HSE06 run on Sr2UCu2S5 (C2/m), +1% uniaxial strain along [001] finished: calculated energy gap = 1.5 eV
PBEsol run on tetragonal Ag4Zn3 (No. 139) finished: density of states within about 0.2 eV of the Fermi energy = 0.239 states/eV per atom
HISS+SOC run on monoclinic As4CaSr (No. 12) finished: density of states within about 0.2 eV of the Fermi energy = 0.228 states/eV per atom
MACE-MPA-0 (machine-learned potential) run on tetragonal CoNi12Sn3 (No. 123) finished: ΔH_f = -0.1 eV atom⁻¹
r2SCAN run on tetragonal Ba3In2O6 (No. 139), -0.8% equibiaxial strain in (001) finished: median of the energy distribution of optical transitions = 8.197 eV, total energy per atom referenced to zero strain = 1.721 meV/atom, average in-plane normal stress (+ tensile, − compressive) = -1.755 GPa
vdW-DF-cx run on Y2Fe2In (Cmmm), -1.6% biaxial strain in the (010) plane finished: density of states within about 0.2 eV of the Fermi energy = 0.944 states/eV per atom
v2-sregTM run on trigonal Ba3Ir2O9Sr (No. 164) finished: net spin moment = 0.3 Bohr magnetons per atom
SG4 run on monoclinic Ge4SeTe3 (No. 8) finished: ΔH_f = -0.1 eV atom⁻¹
LDA run on cubic FeTa (No. 221), tetrahedral spin order (remark: doubtful) finished: energy relative to the FM-initialized state = 45.08 meV per Fe atom
r²SCAN+D3(BJ) run on rhombohedral MoS3SeTi (No. 160) finished: a = 3.282 Å, unit-cell parameter c = 36.64 Å, density ρ = 4.649 g/cm3, mean distance to the closest neighbouring atom = 2.435 Å
rev-vdW-DF2 run on rhombohedral S2W (No. 166) finished: density of states within about 0.2 eV of the Fermi energy = 0.388 states/eV per atom, average electron speed at the Fermi level = 4.522 10⁵ m/s
SG4 run on tetragonal AlMg3Pt4 (No. 139) finished: density of states within about 0.2 eV of the Fermi energy = 0.197 states/eV per atom
PET-OMat-S (machine-learned potential) run on Mg3Y4Ag (P4/mmm), -1.5% biaxial strain in the (110) plane finished: total energy per atom referenced to zero strain = 3.612 meV/atom, average in-plane normal stress (+ tensile, − compressive) = -1.500 GPa
RPA@r²SCAN run on rhombohedral Au2SeTa (No. 166) (remark: doubtful: it includes the strain energy of another functional's geometry) finished: ΔH_f = 0.3 eV atom⁻¹
BEEF-vdW run on monoclinic Mn3Pd7 (No. 12), AFM stacking of FM (010) layers (remark: doubtful: it includes the strain energy of another functional's geometry) finished: total energy relative to the ferromagnetically initialized calculation = -47.94 meV per Mn atom
r²SCAN+D3(BJ) run on cubic HgI (No. 221), at a pressure of 0.5 GPa finished: atomic volume = 30 Å3/atom [measured: HgI (I4/mmm) at ambient pressure: volume = 35.39 Å³/atom (diffraction)]
HSEsol run on tetragonal Al5CuRh4 (No. 123), -1.2% equibiaxial strain in (001) (remark: doubtful) finished: density of states within about 0.2 eV of the Fermi energy = 0.150 states/eV per atom
SevenNet-0 (machine-learned potential) run on trigonal Cl6CsInZn (No. 149) finished: atomic volume = 33 Å3/atom
PET-OMAD-S+D3(BJ) (machine-learned potential) run on triclinic C12H12N2Te2 (No. 2), +3% uniaxial deformation along [001] finished: total energy per atom referenced to zero strain = 0.266 meV/atom, σ_uniaxial (tensile > 0) = 0.243 GPa
PET-OMat-S (machine-learned potential) run on monoclinic Au8Mg3 (No. 12) finished: atomic volume = 18 Å3/atom
PBEsol run on tetragonal Ag2O4SiZn (No. 82) finished: atomic volume = 13 Å3/atom [measured: Ag2O4SiZn (Pc): volume = 12.98 Å³/atom (diffraction)]
PBEsol run on monoclinic Cu8Ti3 (No. 12) finished: atomic volume = 13 Å3/atom
r2SCAN run on orthorhombic PbSn2Te4Zn (No. 25), at a pressure of 1 GPa finished: 589 nm reflectivity = 54.07 %, index of refraction at 589 nm = 4.594, k at 589 nm = 2.952, index of refraction at 193 nm = 1.325, k at 193 nm = 1.840
r²SCAN+D3(BJ) run on monoclinic Br4OOsRb (No. 12) finished: atomic volume = 26 Å3/atom